First-principles data

* Sr₁₂Lu₂₃BiO₄₈ (space group Cm, #8): DFT (r2SCAN) calculated band gap 3.06 eV
* Ta₃Zn₃C (space group Fd3̄m, #227): DFT (r2SCAN) calculated band gap 0.00 eV
* Er₂HgS₄ (space group Fd3̄m, #227): hybrid DFT (HSE06) (remark: 4f levels left out) calculated band gap 1.20 eV
* BaNb4O11 (space group P6322): hybrid DFT (HSE06) calculated band gap 4.19 eV
* zircon-type YAsO4 (space group I41/amd): hybrid DFT (HSE06) calculated band gap 6.10 eV
* Mg8Cd8OSe8S7 (space group Cm): HSEsol calculated band gap 2.04 eV
* Rb₂SiS₃ (space group C2/m, #12): G0W0 with spin-orbit coupling calculated band gap 5.16 eV
* Ba₂NdNbO₆ (space group C2/m, #12): hybrid DFT (HSE06) (remark: 4f levels left out) calculated band gap 4.56 eV [experiment: Ba2NdNbO6 (C2/m): band gap = 3.9 eV (nanostructure, UV-visible absorption)]
* Fe₂P₂O₇ (space group P1̄, #2): hybrid DFT (HSE06) calculated band gap 4.20 eV
* high-temperature clinoenstatite (MgSiO3) (space group C2/c): DD-r2SCANH calculated band gap 8.88 eV [experiment: MgSiO3 (enstatite, Pbca): band gap = 8.8 eV (300 K, normal-incidence specular reflectance)]
* CdAlSbSe (space group R3m, #160): DD-r2SCANH with spin-orbit coupling calculated band gap 1.29 eV
* MnPdF6 (space group R-3): hybrid DFT (HSE06) calculated band gap 3.04 eV
* orthorhombic TbCoO₃: r2SCANh (remark: 4f levels left out) calculated band gap 2.44 eV
* LaPd5 (space group P6/mmm): DFT (r2SCAN) calculated band gap 0.00 eV
* Li₂₄CaMn₃Cl₃₂ (space group I4/mmm, #139): r2SCAN+U calculated band gap 4.58 eV
* CaAu₂Si (space group P2₁/c, #14): DFT (r2SCAN) calculated band gap 0.00 eV
* Sr₂LaTa₃O₁₁ (space group Immm, #71): hybrid DFT (HSE06) calculated band gap 4.56 eV
* BaSc₂(SeO₃)₄ (space group P1̄, #2): DFT (r2SCAN) calculated band gap 4.53 eV
* alpha-Ga₄GeO₈: DFT (r2SCAN) calculated band gap 2.98 eV
* KCuHfTe₃ (space group P2₁/m, #11): hybrid DFT (HSE06) calculated band gap 0.55 eV
* Tl₆PbI₈ (space group Fm3̄m, #225): hybrid DFT (HSE06) calculated band gap 2.66 eV
* CdSn2As2 (space group R-3m): HSE06 with spin-orbit coupling calculated band gap 0.00 eV
* Ag₄₀PbSi₇O₃₂ (space group Cm, #8): r2SCANh calculated band gap 1.33 eV
* CuPt2Se4 (space group P2/m), start: HSE06: GW (G0W0@HSE06) calculated band gap 0.28 eV
* OsGe (space group P2₁3, #198): hybrid DFT (HSE06) calculated band gap 0.94 eV
* Bi₁₄O₂₀(SO₄) (space group Cm, #8): DFT (r2SCAN) calculated band gap 3.26 eV
* Gd₈Ga₇AlO₂₄ (space group P1̄, #2): DFT (r2SCAN) calculated band gap 4.81 eV
* Bi₈In₄CrNb₃O₂₈ (space group P1, #1): DFT (r2SCAN) calculated band gap 0.81 eV
* MgTa₁₁Si₂₄ (space group C2, #5): DFT (r2SCAN) calculated band gap 0.00 eV
* pyrite-type PtP₂: hybrid DFT (HSE06) calculated band gap 1.69 eV
* BaGa₂SiSe₆ (space group P1, #1): r2SCAN+rVV10 calculated band gap 2.54 eV [experiment: BaGa2SiSe6 (alloy, R3): band gap = 2.88 eV]
* Ni2ZnB (space group C2/m): r2SCAN+rVV10 calculated band gap 0.00 eV